| formula | symmetry | case | functional | volume [Å³/atom] | experiment |
|---|---|---|---|---|---|
| B-Ta2O5 | C2/c | +2% biaxial strain in the (100) plane | CHGNet 0.3.0 (machine-learned potential) | 12.8 | unstrained Ta2O5 (Pmmm): volume = 12.73 Å³/atom (diffraction) |
| vanadium(III) sulfide | R-3c | - | DFT (PBEsol) | 15.0 | - |